First-principles data

1. aluminum arsenide (AlAs): HSE computed direct band gap 2.937 eV; vs lab value: smallest direct gap 2.9 eV (300 K)
2. SrCdZnAs2 in #156, (0001) plane strained biaxially by +2%: GGA-PBEsol lattice parameter a 4.406 Å, unit cell dimension c 7.162 Å, density 5.726 g cm⁻³, average nearest-neighbour interatomic distance 2.755 Å, d_min(Sr–first shell) 3.133 Å, d_max from Sr to its first coordination shell 3.157 Å
3. InGa3TeSe3 in P3m1, -1.5% biaxial strain in the (0001) plane: r2SCAN+rVV10 wavenumber of the lowest-lying optical phonon at the Brillouin zone centre (negative if imaginary) 17.51 1/cm
4. MoSeTe in #186: rev-vdW-DF2 lattice parameter a 3.419 Å, unit cell dimension c 13.49 Å, density 7.356 g cm⁻³, average nearest-neighbour interatomic distance 2.610 Å, d_min(Mo–first shell) 2.554 Å, d_max from Mo to its first coordination shell 2.723 Å
5. elpasolite cesium sodium yttrium fluoride in #225: GGA-PBE arithmetic mean of the Voigt and Reuss shear moduli 16.25 GPa, VRH Young's modulus 41.47 GPa, elastic stiffness coefficient c11 49.50 GPa, elastic stiffness coefficient c12 21.58 GPa, elastic stiffness coefficient c44 17.98 GPa
6. MnFePd3Ni3 in #115, (001) plane strained biaxially by -2%: GGA-PBEsol lattice strain Δd/d_0 of the (001) planes 2.258 %
7. gallium phosphide (GaP): GGA-PBE volume 20.8 A^3/atom; vs lab value: volume 20.24 Å³/atom (diffraction)
8. Ta5TiC6 in #12, (001) plane strained biaxially by +2.4%: SevenNet-0 (machine-learned potential) volume 11.4 A^3/atom
9. Al3PAs2 in #156: PET-OMAD-S (machine-learned potential) (remark: without LO-TO splitting) highest Γ-point phonon frequency 423 1/cm
10. Ti4Fe2O in #12: GGA-PBE (remark: doubtful) lattice parameter a 4.455 Å, lattice constant b 9.395 Å, unit cell dimension c 4.453 Å, density 5.697 g cm⁻³, average nearest-neighbour interatomic distance 2.009 Å, β (conventional cell) 93.39 deg
11. PdNi3Ge4 in Pm: AM05 density of states within about 0.2 eV of the Fermi energy 0.320 states/eV per atom
12. Na3AlCSe in Ima2, +2% biaxial strain in the (001) plane, other dimensions held: WC effective mass of electrons 0.16 m_e
13. Cu7Zn in #10, -3% strain along the [100] axis, no transverse cell relaxation: GGA-PBEsol average nearest-neighbour interatomic distance 2.477 Å, d_min(Zn–first shell) 2.480 Å, d_max from Zn to its first coordination shell 2.547 Å
14. RuPt2Te6 in C2/m: PET-OMAD-S (machine-learned potential) wavenumber of the lowest-lying optical phonon at the Brillouin zone centre (negative if imaginary) 48.16 1/cm
15. CrZr4NbN6 in #164, using the CrTi4NbN6 cell parameters: HSEsol computed E_g 0.00 eV
16. Zr3Si3N8 in #146, +2.4% biaxial strain parallel to (0001), zero out-of-plane strain: r²SCAN average nearest-neighbour interatomic distance 1.816 Å, d_min(N–first shell) 1.709 Å, d_max from N to its first coordination shell 1.986 Å
17. ScGaSi2O7 in #5: PET-OMAD-S (machine-learned potential) volume 10.9 A^3/atom
18. CoNiSi4 in #166, uniaxial strain ε = -1.5% along [0001]: GGA-PBEsol lattice parameter a 3.784 Å, unit cell dimension c 18.20 Å, density 5.075 g cm⁻³, average nearest-neighbour interatomic distance 2.279 Å, d_min(Ni–first shell) 2.320 Å, d_max from Ni to its first coordination shell 2.325 Å
19. ZnMn2Te3 in #164: GGA-PBE volume 24.0 A^3/atom
20. Ba2ZrTiO6 in P4mm: PET-OMAD-S (machine-learned potential) wavenumber of the lowest-lying optical phonon at the Brillouin zone centre (negative if imaginary) 84.95 1/cm
21. HfF2Br2 in #65: CHGNet 0.3.0+D3(BJ) (machine-learned potential) volume 29.2 A^3/atom
22. NdGeSi in Imma, -3% biaxial strain in the (001) plane: GGA-PBE highest spin magnetic moment among all atomic sites 3.067 Bohr magnetons, average in-plane stress (σ_xx + σ_yy)/2 (tensile > 0) -1.955 GPa
23. ordered Sn0.5Si0.5O2 in #65: GGA-PBEsol volume 10.0 A^3/atom
24. Rb2AgInF6 in #225: GGA-PBEsol volume 17.6 A^3/atom